DFT results

crystal & symmetry & case & method & remark & result & observed \\
\hline
Hf2WAl2Ga & C2/m & - & DFT (r2SCAN) & - & bulk modulus 156 GPa & - \\
Y2Ni3Cu & P63/mmc & - & r²SCAN+rVV10 & - & energy of formation -0.33 eV/atom & - \\
(10-11)-oriented Mg7In2 surface & P-31m, no. 162 & 8.1-Å-thick slab & DFT (r2SCAN) & - & density of states within about 0.2 eV of the Fermi level 0.413 states/eV per atom & - \\
Rh2NiIn3 & P-3m1 & (10-10) surface, 11.6 Å film & DFT (r2SCAN) & - & work function 4.32 eV & - \\
Zr4SiC2 & P2_1/m, no. 11 & C(i)[0], 28-atom simulation cell, with respect to the elemental phases & DFT (PBEsol) & - & defect formation energy 0.39 eV & - \\
chalcopyrite-type zinc germanium phosphide & - & boron atom occupying a zinc lattice site, 1 out of 10 & hybrid DFT (HSE06) & - & calculated widest gap near the Fermi level 1.701 eV; calculated gap between filled and empty levels 0.000 eV & undoped ZnGeP2 (I-42d): band gap 2.2 eV \\
Cd2SePo & I-42d, no. 122 & - & PET-MAD-S 1.6 (machine-learned potential) & - & energy of formation -0.56 eV/atom & - \\
Hg2Zn5Se2Te5 & P1, no. 1 & V(Zn)[0] (site 5 of 5), 28-atom simulation cell, with respect to the elemental phases & r²SCAN+D4 & - & defect formation energy 2.56 eV & - \\
TiRuAl2 & F-43m, no. 216 & Ru(Al)[0] (next to 4 Al and 4 Ru), 32-atom host supercell & DFT (r2SCAN) & doubtful: the moment doesn't fit the electron count, so bands are partly filled on this k-mesh & net spin moment of the cell 4.852 μB; largest spin moment on one atom 1.545 μB & - \\
PdSe & P42/m & - & DFT (PBEsol) & - & density of states within about 0.4 eV of the Fermi level 0.371 states/eV per atom & - \\
ordered HfSe1.5Te0.5 & C2/m, no. 12 & O(i)[0], 24-atom simulation cell, with respect to the elemental phases & DFT (LDA) & doubtful: it includes the strain energy of another functional's geometry & defect formation energy -2.49 eV & - \\
ScHf4In5 & P4/mmm & neutral Hf-on-Sc antisite, 40-atom cell, from the pure elements & PET-OMat-S (machine-learned potential) & - & defect formation energy 0.75 eV & - \\
SbAlO3 & R3m & - & DFT (PBEsol) & - & shear modulus (Hill average) 58.88 GPa; Young's modulus (Hill average) 151.2 GPa; elastic constant C11 271.8 GPa; elastic constant C12 94.46 GPa; elastic constant C13 25.88 GPa; elastic constant C33 231.0 GPa & - \\
(010)-oriented Y2IrNi surface & Amm2, no. 38 & 5.8-Å-thick slab & HSE12s & doubtful: it includes the strain energy of another functional's geometry & surface energy 1.55 J/m2 & - \\
(001)-oriented Pd2Al surface & Pnma, no. 62 & 3.9-Å-thick slab & HSE03 & - & calculated band gap 0.00 eV & - \\
(100)-oriented YCoSi surface & P4/nmm, no. 129 & 7.8-Å-thick slab & DFT (PBEsol) & - & density of states within about 0.2 eV of the Fermi level 0.617 states/eV per atom & - \\
(101)-oriented Hf4CuP surface & P4/mcc, no. 124 & 6.0-Å-thick slab & DFT (PBEsol) & - & work function 3.64 eV & - \\
(001)-oriented YCoGe2 surface & Cmcm, no. 63 & 8.2-Å-thick slab & DFT (PBEsol) & - & work function 4.29 eV & - \\
K2LiAlH6 & Fm-3m, no. 225 & Na(Li), 1-in-4 replacement & DFT (r2SCAN) & - & calculated widest gap near the Fermi level 3.075 eV; calculated gap between filled and empty levels 3.075 eV & - \\
In7GaAs6Sb2 & Pm & - & DFT (r2SCAN) & - & lattice constant a 10.68 Å; lattice constant b 4.358 Å; lattice constant c 10.70 Å & - \\
Mg3IrZn8 & P3m1, no. 156 & Zn(Mg)[0] (next to 3 Ir, 1 Mg and 12 Zn), 36-atom host supercell & r²SCAN+SOC & - & density of states within about 0.4 eV of the Fermi level 0.252 states/eV per atom & - \\
WGe2 & I4/mmm & Hf substituting for W, 1 in 9 & DFT (PBEsol) & - & substitution energy -1.14 eV & - \\
ordered Ga0.25Al0.75Sb & Pmm2, no. 25 & Sb(Al)[0] (site 2 of 2), 32-atom simulation cell, with respect to the elemental phases & r²SCAN+D3(BJ) & - & defect formation energy 2.06 eV & - \\
(001)-oriented Rb surface & I4/mmm, no. 139 & 16.0-Å-thick slab & HISS & - & calculated band gap 0.00 eV & bulk Rb (Im-3m): band gap 0 eV (a metal, no gap) \\
Cs2Li3GaO4 & Ibam, no. 72 & Ga(Li)[0] (site 1 of 2), 40-atom host supercell & mBEEF & - & calculated widest gap near the Fermi level 2.559 eV; calculated gap between filled and empty levels 2.559 eV & - \\
(11-20)-oriented ordered Mg0.25Cd0.5Zn0.25S surface & R3m, no. 160 & 4.0-Å-thick slab & HISS & - & calculated band gap 3.72 eV & - \\
NiAs-type MgTe & - & Y(Mg), 1-in-18 replacement & DFT (PBEsol) & doubtful & net spin moment of the cell 0.497 μB; largest spin moment on one atom 0.160 μB & - \\
Pd8AgZn2 & Immm, no. 71 & - & r²SCAN+SOC & - & density of states within about 0.4 eV of the Fermi level 0.851 states/eV per atom & - \\
CuTa2O6 & Imm2, no. 44 & Au(Cu), 1-in-4 replacement & DFT (PBEsol) & - & calculated widest gap near the Fermi level 1.058 eV; calculated gap between filled and empty levels 0.000 eV & undoped CuTa2O6 (phase not stated): band gap 2.4 eV (approximate) \\
SrRuP2O8 & C2/m, no. 12 & As(P), 1-in-6 replacement & DFT (r2SCAN) & - & lattice constant a 8.002 Å; lattice constant b 5.270 Å; lattice constant c 7.408 Å; mean distance from the doped site to its 4 nearest neighbours 1.692 Å; change in volume per atom 1.277 % & - \\
Sc4SnC2Se & P-6m2, no. 187 & Se(Sn)[0], 32-atom host supercell & TM & - & density of states within about 0.4 eV of the Fermi level 0.217 states/eV per atom & - \\
ZrSi2 & C2/c, no. 15 & Ni(Si) (next to 2 Si and 6 Zr), 1-in-20 replacement & MACE-MPA-0 (machine-learned potential) & - & substitution energy 0.30 eV & - \\